RbCuC₂ [#131]
functional: r2SCAN
lattice constant a: 4.893 Å
c lattice constant: 8.332 Å
lab value: a = 4.918 Å (X-ray powder diffraction)

Al5P3As2 [Cm]
functional: r2SCAN+D3(BJ)
calculated widest gap in the density of states around EF: 1.782 eV
calculated gap between the highest occupied and lowest unoccupied levels: 1.782 eV

CoPdNi2 [I-4m2], (100) surface, 8.9 Å film
functional: PBEsol
E_surf: 2.43 J m-2

BeH₂ [#122], neutral H vacancy defect, 48-atom simulation cell, Be-rich chemical potentials
functional: r2SCAN+D4
remark: doubtful: it includes the strain energy of another functional's geometry
defect formation energy: 1.56 eV

Li4NpO5 [I4/m]
functional: B1WC
calculated gap between the highest occupied and lowest unoccupied levels: 3.375 eV
maximum spin magnetic moment on a single atom: 1.191 μB

NiAs-type MgTe [P63/mmc], (11-20) surface, 8.4 Å film
functional: HSE06
calculated energy gap: 2.58 eV
lab value: bulk MgTe (zincblende, F-43m): band gap 3.4 eV (direct, low temperature)

B₄PAs₂Sb [#160], (11-20) slab, film 6.8 angstroms in thickness
functional: HISS+SOC
CBM depth below vacuum: 4.42 eV

KLi2ScSb2 [C2/m]
functional: PBEsol
remark: doubtful: the gap is so narrow that the bands may be inverted
electron band mass: 0.76 m₀

In₂Se [#12]
functional: PBEsol
lattice constant a: 11.88 Å
b: 4.348 Å
c lattice constant: 7.958 Å
density: 6.518 g/cm^3
mean nearest-neighbor separation: 2.812 Å
angle β between the conventional lattice vectors a and c: 130.1 degrees
lab value: In2Se (phase not stated): density 6.17 g/cm³

WCoGe [#189], (10-10) slab, film 15.6 angstroms in thickness
functional: r2SCAN+rVV10
WF: 4.49 eV

Sc₂Se₃, atomically thin sheet
functional: HSE06
CBM depth below vacuum: 4.63 eV

Cs₄Al₄AsTe₇ [#1], far configuration
functional: PBEsol
total spin magnetic moment of the cell: 2 μB
maximum spin magnetic moment on a single atom: 0.354 μB
energy of the pair relative to the two isolated defects: -0.013 eV

WFeIr₆ [#123], Pt incorporated on the Ir sublattice (site 2 of 2), 1 out of 24
functional: PET-OMat-S (machine-learned potential)
substitutional energy: 0.02 eV

Ti2PtPdGa2 [P-6m2], Pb substituting for Ga (next to 3 Pd, 2 Pt and 6 Ti), 1 in 12
functional: PBEsol
DOS near EF (about ±0.4 eV): 0.682 states/eV per atom

Hf3Co2Au3 [P-62m]
functional: PET-OMat-S (machine-learned potential)
second-order elastic constant C44: 56.13 GPa
Poisson's ratio νH in the Hill approximation: 0.328
isotropic aggregate VP: 3.888 km/s
transverse acoustic velocity vT in polycrystalline form: 1.967 km/s
Debye temperature from elastic constants: 255.1 K

TaVO5 [Pnma], Zn substituting for V, 1 in 4
functional: r2SCAN+rVV10
remark: doubtful: the moment doesn't fit the electron count, so bands are partly filled on this k-mesh
total spin magnetic moment of the cell: 2.5 μB
maximum spin magnetic moment on a single atom: 1.028 μB

Sc₃AsS₂ [#12], Ge incorporated on the As sublattice, 1 out of 5
functional: LDA
remark: doubtful: it includes the strain energy of another functional's geometry
substitutional energy: 1.01 eV

Zr₂PdSi₂ [#71], neutral Pd vacancy defect, periodic cell with 35 atoms
functional: LDA
DOS near EF (about ±0.4 eV): 0.642 states/eV per atom

Li₄H₁₆AsP₃C₄O₁₂ [#1]
functional: r2SCAN+rVV10
atomic volume: 9.9 A^3/atom

Sc₂CoAl₈ [#123]
functional: optB88-vdW
DOS near EF (about ±0.4 eV): 0.327 states/eV per atom

Nb6WC2N5 [P1]
functional: BEEF-vdW
DOS near EF (about ±0.4 eV): 0.314 states/eV per atom

FrCuAs [C2/m]
functional: PET-MAD-S 1.6 (machine-learned potential)
ΔHf: -0.34 eV atom⁻¹

VAl₂ [#70]
functional: optPBE-vdW
DOS near EF (about ±0.4 eV): 0.670 states/eV per atom

Nb₂AuC [#166], Cd incorporated on the Au sublattice, 1 out of 7
functional: HSEsol
DOS near EF (about ±0.4 eV): 0.422 states/eV per atom